Computed values

CsKMgTe2 (P-4m2) by DFT (LDA) -> formation energy -0.71 eV per atom
Sr2AgCrO4 (P4/mmm) by DFT-PBE (remark: not the ground state) -> formation energy -1.81 eV per atom
Rb2NbPAs (Immm) by SevenNet-0 (machine-learned potential) -> formation energy -0.22 eV per atom
HfVO4 (Pmc21) by DFT (LDA) -> formation energy -3.14 eV per atom
RuFeNiAl (F-43m) by MACE-MPA-0 (machine-learned potential) -> formation energy -0.30 eV per atom
Bi6Se2Te7 (C2/m) by PET-OMat-S+D3(BJ) (machine-learned potential) -> formation energy -0.25 eV per atom
Cu₃Ru (P4/mmm) by PET-OMat-S (machine-learned potential) -> formation energy 0.18 eV per atom
Sn₈AuPd (C222) by DFT (r2SCAN) -> formation energy -0.06 eV per atom
RhRu₃ (Pm-3m) by PET-OMat-S (machine-learned potential) -> formation energy 0.08 eV per atom
Sn2CGe (P-4m2) by PET-OMat-S (machine-learned potential) -> formation energy 0.60 eV per atom
MoTaP₂Cl₂ (P-6m2) by PET-OMAD-S (machine-learned potential) (remark: doubtful: it includes the strain energy of another functional's geometry) -> formation energy -0.49 eV per atom
EuRhP (P213) by PBE+U -> formation energy -1.06 eV per atom
Ni₃IrSi₄ (Pm) by DFT-PBEsol -> formation energy -0.63 eV per atom
In4GaAs3Sb2 (Cm) by PET-OMAD-S+D3(BJ) (machine-learned potential) -> formation energy -0.07 eV per atom
MgZnGa (I-4m2) by DFT-PBEsol -> formation energy 0.19 eV per atom
NiAgP (Pnma) by PET-OMat-S (machine-learned potential) -> formation energy -0.13 eV per atom
layered α-lithium metaaluminate by PBE+D3 (remark: doubtful: it includes the strain energy of another functional's geometry) -> formation energy -2.87 eV per atom; vs experiment: LiAlO2 (P41212): formation enthalpy -3.08 eV/atom (298 K, Kubaschewski's thermochemical tables)
Zn6S2Se3Te (P3m1) by MACE-MPA-0 (machine-learned potential) -> formation energy -0.69 eV per atom
Pt₃TaSe₈ (P2/m) by PBE+D3(BJ) -> formation energy -0.40 eV per atom
cadmium(II) iodide (CdI₂), 2D form by vdW-DF-cx -> formation energy -0.92 eV per atom
isoferroplatinum (FePt₃) by revPBE -> formation energy -0.21 eV per atom; vs experiment: formation enthalpy -82.78 kJ/mol, or -0.2145 eV/atom (high-temperature direct synthesis calorimetry)
GaAlO₃ (Pnma) by DFT (LDA) (remark: doubtful: it includes the strain energy of another functional's geometry) -> formation energy -2.60 eV per atom
cuprous aluminum chloride (CuAlCl₄) (P2/m) by r²SCAN+D3(BJ)-ATM+SOC (remark: doubtful: it includes the strain energy of another functional's geometry) -> formation energy -1.34 eV per atom
GeSi₂O₆ (C222) by DFT-PBEsol -> formation energy -2.42 eV per atom
PdNiGe (P63/mmc) by rev-vdW-DF2 (remark: doubtful: it includes the strain energy of another functional's geometry) -> formation energy -0.21 eV per atom
SiO2 (P1) by DFT-PBE -> formation energy -2.76 eV per atom; vs experiment: SiO2 (α-quartz): formation enthalpy -3.146 eV/atom (298 K, assessed for consistency with phase equilibria)
Ga₄In₄S₃Se₅ (P3m1) by optB86b-vdW (remark: doubtful: it includes the strain energy of another functional's geometry) -> formation energy -0.55 eV per atom
AlInCu₂Te₄ (I-4) by SevenNet-l3i5 (machine-learned potential) -> formation energy -0.32 eV per atom
AlIn₃P₃As (Pmmm) by PET-MAD-S 1.6 (machine-learned potential) -> formation energy -0.14 eV per atom
Zr₃HfS₈, 2D form by PET-OMat-S+D3(BJ) (machine-learned potential) -> formation energy -1.58 eV per atom
AlGa₃Y₂N₆ (P3m1) by PET-OMat-S (machine-learned potential) -> formation energy -0.68 eV per atom
Co₂GePd₂Si₅ (P4mm) by DFT (LDA) (remark: doubtful: it includes the strain energy of another functional's geometry) -> formation energy -0.27 eV per atom